DFT results

GeSi3O8 (C2), -3% uniaxial strain along [001] by PET-OMAD-S (machine-learned potential) -> atomic volume 14.2 Å³/atom
LiAgSn2 (P-3m1) by MACE-MPA-0 (machine-learned potential) -> atomic volume 23.6 Å³/atom
Y6ScGaN8 (C2/m) by PET-OMat-S+D3(BJ) (machine-learned potential) -> atomic volume 13.4 Å³/atom
Sn2GePb (Pm) by GGA-PBEsol -> atomic volume 33.3 Å³/atom
C-type Lu2Si2O7 by PET-OMat-S+D3(BJ) (machine-learned potential) -> atomic volume 12.5 Å³/atom; vs measured: volume = 12.51 Å³/atom (293 K, diffraction)
HfZrO4 (I41/a), -1% uniaxial strain along [001] by GGA-PBE -> atomic volume 11.3 Å³/atom
PbSi3C4 (Pmm2) by PET-MAD-S 1.6 (machine-learned potential) -> atomic volume 12.1 Å³/atom
NaAuF4 (I4/mcm) by GGA-PBE -> atomic volume 15.0 Å³/atom; vs measured: volume = 13.90 Å³/atom (diffraction)
AuBiCl4 (Cmmm) by SevenNet-0+D3(BJ) (machine-learned potential) -> atomic volume 29.1 Å³/atom
TlAl2CAs (P4mm), ε_biax = +1% in the (001) plane by revTPSS -> atomic volume 20.7 Å³/atom
CoPt2NiSi4 (Pm), ε_biax = +1.5% in the (001) plane by PET-OMat-S (machine-learned potential) -> atomic volume 13.8 Å³/atom
Si4Ge3C (P-43m), ε_biax = -1.5% in the (001) plane by GFN1-xTB (tight binding) -> atomic volume 19.2 Å³/atom